Computed values

Crystal; Symmetry; Case; Theory; Remark; Mean atomic volume [Å³ per atom]; measured
hcp Mg; P63/mmc; +1% biaxial strain in the (0001) plane; r2SCAN meta-GGA; -; 22.9; unstrained Mg (P63/mmc): volume = 23.24 Å³/atom (diffraction)
ZB InP; -; -0.75% equibiaxial strain in (001); DFT (PBEsol); -; 25.2; unstrained InP (F-43m): volume = 25.27 Å³/atom (diffraction)
orthorhombic NbRe; Cmme; -; DFT (PBEsol); -; 15.9; -
rock-salt SrO; -; -; DFT-LDA; -; 16.2; volume = 17.18 Å³/atom (diffraction)
hexagonal GaP; -; -; AM05; -; 20.1; GaP (F-43m): volume = 20.24 Å³/atom (diffraction)
AlCu; P63/mmc; -; PW91; -; 15.6; AlCu (C2/m): volume = 14.03 Å³/atom (diffraction)
trigonal La2S3; P-3m1; -; PET-OMat-S (machine-learned potential); -; 26.9; La2S3 (Pnma): volume = 25.78 Å³/atom (diffraction)
CsCl-type YZn; -; -; MACE-MPA-0 (machine-learned potential); -; 22.9; volume = 22.90 Å³/atom (diffraction)
antifluorite Rb2Te; -; -; DFT (PBEsol); -; 49.9; -
B11 ZrAg; -; -; DFT-LDA; -; 18.9; volume = 19.85 Å³/atom (diffraction)
tetragonal NbCo2Al; P4/mmm; -; SevenNet-0 (machine-learned potential); -; 13.1; -
rhombohedral AlBN2; R3m; ε_[0001] = +0.5%, uniaxial; PET-OMAD-S (machine-learned potential); -; 8.2; -
WMoIrCu; Pmm2; -; rVV10; -; 15.0; -
cubic ordered MgAgSb0.25As0.75; P-43m; -; PET-OMAD-S (machine-learned potential); -; 20.6; -
NaTaN2; R-3m; -; PET-OMAD-S (machine-learned potential); -; 11.8; -
O3-NaCoO2; R-3m; -; DFT (PBE); -; 9.8; -
body-centered cubic V; -; -; DFT-LDA; -; 12.6; volume = 13.85 Å³/atom (300 K, diffraction)
L12 MgAg3; -; -; DFT (PBEsol); -; 17.0; volume = 17.34 Å³/atom (diffraction)
trigonal CaBe2P2; P-3m1; -; DFT-LDA; -; 15.3; -
tetragonal ordered Cd0.5Hg0.5S; P-4m2; -; LAK; -; 27.1; -
tetragonal MoCu; P4/mmm; -; r2SCAN meta-GGA; -; 13.6; -
AlNbC2; P3m1; -; PET-OMat-S (machine-learned potential); doubtful; 12.5; -
tetragonal PtTe; P42/mmc; -; DFT (PBEsol); -; 26.1; PtTe (P63/mmc): volume = 19.93 Å³/atom (diffraction)
B1 HfN; -; +2.4% equibiaxial strain in (110); r2SCAN meta-GGA; -; 11.9; unstrained HfN (Fm-3m): volume = 11.53 Å³/atom (diffraction)